Task: estimate the r²SCAN result for cadmium metastannate in R32 ((0001) biaxial strain, ε = -3%) (remark: without LO-TO splitting).
Answer: highest Γ-point phonon frequency 671 cm⁻¹

Q: What does GGA-PBEsol give for Bi2FeO6Ru in R3 (strained +2.25% in shear between [1-100] and [0001])?
A: The mean NN distance is 2.066 angstrom, the shortest Fe–neighbor distance in the first coordination shell is 1.963 angstrom and the largest Fe–ligand distance in the first coordination shell is 2.142 angstrom.

Task: estimate the r²SCAN result for GeV4C4Sn in P3m1.
Answer: formation energy per atom 0.2 eV per atom

Q: What does GGA-PBEsol give for ZnS in P3m1 (-1.2% uniaxial strain along [0001])?
A: The calculated minimum direct band gap is 2.090 eV.
In experiments on unstrained ZnS (β, F-43m), the band gap is 3.54 eV (300 K).

Task: estimate the PET-OMat-S (machine-learned potential) result for Al2Sb2Yb in P-3m1.
Answer: mean atomic volume 25 A^3/atom

Task: estimate the rev-vdW-DF2 result for Ge4SSe3 in Pmm2 (pressurized to 6 GPa).
Answer: largest Ge–ligand distance in the first coordination shell 2.739 angstrom and change in cell volume -12.26 %

Q: What does GGA-PBEsol give for AlGaO3 in R3?
A: The hole effective mass (harmonic mean over directions) is 1.678 mₑ.

Q: What does SevenNet-l3i5+D3(BJ) (machine-learned potential) give for In2SeS in P-6m2?
A: The mean atomic volume is 28 A^3/atom.

Task: estimate the GGA-PBEsol result for CaO6PbTi2 in R3m ((0001) biaxial strain, ε = -3%).
Answer: lattice parameter a 5.332 angstrom, cell parameter along the c axis 13.97 angstrom, density 6.355 g/cm3, mean NN distance 1.979 angstrom, shortest O–neighbor distance in the first coordination shell 1.851 angstrom and largest O–ligand distance in the first coordination shell 2.027 angstrom

Task: estimate the DFT-LDA result for CSi5 in P3m1 (in the Ge5C lattice).
Answer: calculated bandgap energy 0.0 eV

Q: What does DFT-LDA give for a freestanding sheet of zinc indium sulfide (uniaxially strained by -1.5% along a shortest lattice vector)?
A: The calculated bandgap energy is 0.0 eV.

Q: What does r²SCAN give for γ-MgH2 in Pbcn (started as Pbcn)?
A: The εs is 10.

Task: estimate the GW (G0W0 from PBE) result for AlBGaN3 in P3m1 (pressurized to 12 GPa).
Answer: calculated bandgap energy 4.1 eV

Task: estimate the PET-OMat-S (machine-learned potential) result for Hf4N5Zr in R-3m.
Answer: mean atomic volume 12 A^3/atom

Task: estimate the GGA-PBEsol result for Al10Ni3Rh2 in P4/mmm ((001) biaxial strain, ε = +3%).
Answer: mean atomic volume 16 A^3/atom

Task: estimate the PET-OMAD-S (machine-learned potential) result for AuMg4As3 in P-6m2.
Answer: mean atomic volume 22 A^3/atom

Q: What does LAK give for Co2Ge2PdRu in P-6m2?
A: The DOS within ~0.2 eV of EF is 1.009 states/eV per atom, the spin polarisation in the vicinity of the Fermi level is -63.25 % and the maximum site-projected spin moment is 1.966 Bohr magnetons.

Task: estimate the GGA-PBEsol result for CdZnTe2 in P3m1 (+1.5% biaxial strain in the (0001) plane).
Answer: (0001) out-of-plane strain -0.960 %

Q: What does GGA-PBEsol give for L12 Co3Ta in Pm-3m ((111) biaxial strain, ε = -3%)?
A: The mean atomic volume is 11 A^3/atom.
Experimentally, unstrained Co3Ta (Pm-3m) has a volume of 12.36 Å³/atom (diffraction).

Q: What does LDA (VWN) give for CoFeNi2 in R-3m ((0001) in-plane biaxial strain of -1.5%, no out-of-plane cell relaxation)?
A: The DOS within ~0.2 eV of EF is 1.143 states/eV per atom, the mean carrier speed at the Fermi energy is 2.962 10⁵ m/s, the spin polarisation in the vicinity of the Fermi level is -51.47 % and the maximum site-projected spin moment is 2.109 Bohr magnetons.

Q: What does GGA-PBEsol give for AlB2-type scandium diboride ([1-100] axis strained by -1.5%, remaining dimensions unchanged)?
A: The mean NN distance is 2.014 angstrom, the shortest B–neighbor distance in the first coordination shell is 1.778 angstrom and the largest B–ligand distance in the first coordination shell is 1.797 angstrom.

Q: What does PET-OMAD-S (machine-learned potential) give for AlZrCN in P4/mmm (+0.75% biaxial strain in the (001) plane)?
A: The mean atomic volume is 11 A^3/atom.

Q: What does RPBE give for BiCd2Cl in R3m?
A: The formation energy per atom is -0.3 eV per atom.

Q: What does r²SCAN+rVV10 give for 1T-tungsten disulfide?
A: The DOS within ~0.2 eV of EF is 0.355 states/eV per atom and the mean carrier speed at the Fermi energy is 4.612 10⁵ m/s.